tetragonal CaCo₂SiPb (space group I4mm)
functional: HISS
remark: without LO-TO splitting
highest phonon wavenumber at q = 0 (without LO–TO splitting): 429 cm⁻¹

Cs2SrCdCl6 (space group Fm-3m), -0.8% biaxial strain in the (110) plane
functional: r²SCAN
calculated band gap: 4.96 eV

orthorhombic SiSe2 (space group Ibam)
functional: HSE06+D3(BJ)
calculated band gap: 2.67 eV
observed: SiSe2 (phase not stated): band gap 2.4 eV

cubic Pd₃InC (space group Pm-3m)
functional: SevenNet-l3i5 (machine-learned potential)
heat of formation: 0.02 eV/atom

orthorhombic Cd₇S₄Se₃ (space group Imm2)
functional: BLYP+D3(BJ)
remark: doubtful: it includes the strain energy of another functional's geometry
heat of formation: -0.71 eV/atom

GdGeO (space group C2/m)
functional: r²SCAN
harmonic mean of the directional hole effective masses: 0.790 m0
shear modulus (VRH average): 64.99 GPa
isotropic Young's modulus in the Voigt–Reuss–Hill (VRH) scheme: 161.1 GPa
frequency of the highest optical mode at Γ in the computed cell: 483.0 cm⁻¹
max. atomic spin moment ms: 6.913 μ_B
Voigt-Reuss-Hill Poisson ratio ν_VRH: 0.239

tetragonal Ca₂PtH₄ (space group I4/mmm)
functional: PET-OMAD-S (machine-learned potential)
mean atomic volume: 11.8 Å³ per atom

tetragonal ordered Hf₁.₅Zr₀.₅Rh (space group P4mm)
functional: PBEsol
density of states N(E) averaged over approximately EF ± 0.4 eV: 0.783 states/eV per atom

rhombohedral ordered PbZnS₀.₅Se₁.₅ (space group R3m)
functional: HISS+SOC
calculated smallest direct gap: 1.653 eV
harmonic mean of the directional hole effective masses: 0.486 m0

orthorhombic Ca₃GeO (space group Imma), +1.5% biaxial strain in the (001) plane
functional: HSE06
calculated smallest direct gap: 0.594 eV
strain energy: 4.150 meV/atom
avg. in-plane stress (+ = tension): 2.050 GPa
observed: unstrained Ca3GeO (Imma): band gap 0.8 eV (powder, diffuse reflectance)

tetragonal Ti₄Ni₄In₂BiSb (space group I-4), -1.5% biaxial strain in the (001) plane
functional: LDA
mean atomic volume: 16.4 Å³ per atom

hexagonal NbNiAg (space group P6₃/mmc)
functional: HSE06
B0: 177 GPa

TiMo7 (space group P4/mmm)
functional: EAM (force field)
minimum optical phonon frequency ω_min at the Γ point (imaginary modes negative): 151.9 cm⁻¹

monoclinic MgSbS₂I (space group C2/m)
functional: LDA
heat of formation: -0.95 eV/atom

dhcp Pd, +0.8% uniaxial strain along [11-20]
functional: HSE12s
minimum optical phonon frequency ω_min at the Γ point (imaginary modes negative): 28.35 cm⁻¹

hexagonal Mg₃Sr₃As₄P₂ (space group P-62m)
functional: PET-OMAD-S (machine-learned potential)
remark: doubtful: the cells may differ in a second way, such as a distortion that only some of them made, so their differences needn't come from the stated change
minimum optical phonon frequency ω_min at the Γ point (imaginary modes negative): 61.55 cm⁻¹

BaIn2Se4 (space group I422)
functional: MACE-MPA-0 (machine-learned potential)
mean atomic volume: 32.9 Å³ per atom

cubic Cr₃Si (space group Fm-3m)
functional: optB88-vdW
remark: doubtful
density of states N(E) averaged over approximately EF ± 0.2 eV: 0.844 states/eV per atom
average band velocity magnitude at EF: 2.597 10⁵ m/s
spin polarization P close to the Fermi level: -7.82 %
max. atomic spin moment ms: 0.975 μ_B

rhombohedral Cu₄Ni₂Sn₃Sb₃ (space group R32), +3% biaxial strain in the (11-20) plane, other dimensions held
functional: HSE06
density of states N(E) averaged over approximately EF ± 0.4 eV: 0.350 states/eV per atom
strain energy: 19.09 meV/atom
avg. in-plane stress (+ = tension): 5.118 GPa

TiO2 (space group Pna21), -2% uniaxial strain along [010]
functional: Buckingham (force field)
strain energy: 0.472 meV/atom
σ (uniaxial, tension positive): -0.281 GPa

LaAuCuGa (space group R3m), on the lattice of LaNiCuGa
functional: PBEsol
resistivity–mean free path product in the basal plane: 9.932 10⁻¹⁶ Ω m²
ρ0λ along c: 20.69 10⁻¹⁶ Ω m²

cubic ordered Mg₀.₅Zn₀.₅Cu₂ (space group F-43m)
functional: r2SCAN+SOC
mean atomic volume: 13.4 Å³ per atom

rhombohedral SrAg₄P₂ (space group R-3m)
functional: PET-MAD-S 1.6 (machine-learned potential)
minimum optical phonon frequency ω_min at the Γ point (imaginary modes negative): 43.70 cm⁻¹

tetragonal CsRbGeCl₄ (space group I4mm)
functional: LDA
elastic constant C33: 53.12 GPa
elastic constant C44: 5.47 GPa
frequency of the highest optical mode at Γ in the computed cell: 214.0 cm⁻¹
Voigt-Reuss-Hill Poisson ratio ν_VRH: 0.319
polycrystalline P-wave velocity: 3.464 km/s
polycrystalline shear wave velocity: 1.786 km/s